Calculated properties

DFT (r2SCAN) gives GaIn5As2Sb4 (#5) (remark: without LO-TO splitting) a highest Γ-point phonon frequency of 214 1/cm.
DFT (PBEsol) gives MoV6 (#148) (+3% (0001) biaxial strain, out-of-plane dimension fixed) (remark: without LO-TO splitting) a highest Γ-point phonon frequency of 226 1/cm.
In the lab, unstrained MoP (P-6m2) shows a highest zone-centre phonon of 409 cm⁻¹ (single crystal, Raman at room temperature). DFT (r2SCAN) predicts that MoP (P-6m2) (+0.75% shear strain between [11-20] and [1-100]) (remark: without LO-TO splitting) has a highest Γ-point phonon frequency of 410 1/cm.
DFT (PBEsol) gives Sr2SeH2 (I4/mmm) (remark: without LO-TO splitting) a highest Γ-point phonon frequency of 929 1/cm.
PET-OMAD-S (machine-learned potential) predicts that hR24-WB3 (#166) (remark: without LO-TO splitting) has a highest Γ-point phonon frequency of 980 1/cm.
DFT (PBEsol) gives Y2Sc2CSn2 (#139) (remark: without LO-TO splitting) a highest Γ-point phonon frequency of 502 1/cm.
DFT (PBEsol) predicts that Na3TeF (#221) (under 6 GPa pressure) (remark: without LO-TO splitting) has a highest Γ-point phonon frequency of 338 1/cm.
hybrid DFT (HSE06) predicts that Bi2SnPd (#65) (lattice parameters set to PdSnSb2 values) (remark: without LO-TO splitting) has a highest Γ-point phonon frequency of 192 1/cm.
Measurements on unstrained HgSe (F-43m) find a highest zone-centre phonon of 133 cm⁻¹ (90 K, Raman scattering). Stillinger-Weber (force field) predicts that zinc-blende HgSe (F-43m) (+1% biaxial strain in the (110) plane) (remark: without LO-TO splitting) has a highest Γ-point phonon frequency of 215 1/cm.
hybrid DFT (HSE06) gives Ga2Ag2GeO6 (#12) (under 6 GPa pressure) (remark: without LO-TO splitting) a highest Γ-point phonon frequency of 695 1/cm.
DFT (PBEsol) gives ZnAgSH (#166) (remark: without LO-TO splitting) a highest Γ-point phonon frequency of 1437 1/cm.
DFT (r2SCAN) predicts that RbAg2RhF6 (R-3) (remark: without LO-TO splitting) has a highest Γ-point phonon frequency of 517 1/cm.
hybrid DFT (HSE06) predicts that CoNbSi (#216) (remark: without LO-TO splitting) has a highest Γ-point phonon frequency of 344 1/cm.
hybrid DFT (HSE06) predicts that VRu2Si (Fm-3m) (at 5 GPa) (remark: not the ground state; without LO-TO splitting) has a highest Γ-point phonon frequency of 309 1/cm.
PET-MAD-S 1.6+D3(BJ) (machine-learned potential) gives ordered Cd0.4Hg0.6S0.2Te0.8 (#8) ([010] axis strained uniaxially by -2.4%) (remark: without LO-TO splitting) a highest Γ-point phonon frequency of 257 1/cm.
hybrid DFT (HSE06) predicts that W5V3 (#123) (remark: without LO-TO splitting) has a highest Γ-point phonon frequency of 336 1/cm.
rigid-ion Morse (force field) predicts that Ruddlesden-Popper Ba2SnO4 (I4/mmm) (remark: without LO-TO splitting) has a highest Γ-point phonon frequency of 681 1/cm.
PET-OMAD-S (machine-learned potential) predicts that AuTi3 (#123) (+1% (001) biaxial strain) (remark: without LO-TO splitting) has a highest Γ-point phonon frequency of 268 1/cm.
DFT (PBEsol) predicts that PbMg2SiSb4 (#82) (+1.6% (001) biaxial strain, out-of-plane dimension fixed) (remark: without LO-TO splitting) has a highest Γ-point phonon frequency of 315 1/cm.
MACE-MPA-0 (machine-learned potential) predicts that BaLaAg2Sn2 (P-3m1) (remark: without LO-TO splitting) has a highest Γ-point phonon frequency of 134 1/cm.
DFT (PBEsol) gives CsKLi2Sn2S4 (Cm) (remark: without LO-TO splitting) a highest Γ-point phonon frequency of 451 1/cm.
PET-OMat-S (machine-learned potential) gives CuCo2Ni3 (#164) (remark: without LO-TO splitting) a highest Γ-point phonon frequency of 261 1/cm.
hybrid DFT (HSE06) predicts that MgCaPH (#166) (-1% (11-20) biaxial strain) (remark: without LO-TO splitting) has a highest Γ-point phonon frequency of 1179 1/cm.
PET-OMAD-S (machine-learned potential) gives IrTiP (#216) (remark: without LO-TO splitting) a highest Γ-point phonon frequency of 289 1/cm.